DFT results

## SrZrN2 [P4/nmm]
GW (G₀W₀@PBE) results
calculated lowest direct bandgap: 2.207 eV

## ordered In0.25Ga0.75As0.5P0.5 [#38]
DFT (PBEsol) results
calculated lowest direct bandgap: 0.395 eV

## CsLuO2 [#194]
HSE06 hybrid DFT results
calculated lowest direct bandgap: 4.410 eV

## Cu3TaSe2Te2 [#35]
TASK results
calculated lowest direct bandgap: 2.091 eV

## strontium hafnate [#63], under biaxial strain of +2% in the (001) plane, other dimensions fixed
TPSSh results
calculated lowest direct bandgap: 4.960 eV
lab value: SrHfO3 (Pnma): band gap = 6.1 eV (film, spectroscopic ellipsometry)

## LaZrBiO6 [#149]
DD-RSH-CAM results
calculated lowest direct bandgap: 4.720 eV

## BaMgAg2V2O8 [P-3]
HSE12s results
calculated lowest direct bandgap: 5.094 eV
orientationally averaged effective hole mass (harmonic average): 2.159 m_0
Voigt–Reuss–Hill shear modulus: 37.07 GPa
isotropic Young's modulus in the Voigt–Reuss–Hill (VRH) scheme: 97.68 GPa
elastic stiffness coefficient c11: 155.2 GPa
elastic stiffness coefficient c12: 78.81 GPa

## anhydrite (calcium sulphate) [#63]
MN15 results
calculated lowest direct bandgap: 10.31 eV

## AlB2P3 [#156], under an applied pressure of 4 GPa
PBE0-1/3 results
calculated lowest direct bandgap: 3.389 eV

## TaNO [C2/m], -3% uniaxial strain along [001]
vdW-DF-cx results
calculated lowest direct bandgap: 2.382 eV
lab value: unstrained TaNO (C2/m): smallest direct gap = 2.59 eV (powder, optical)

## Sr2SiO4 [P21/m], at 4 GPa
r2SCAN meta-GGA results
calculated lowest direct bandgap: 5.705 eV

## Al2PSb [Pmc21]
GLLB-SC results
calculated lowest direct bandgap: 1.691 eV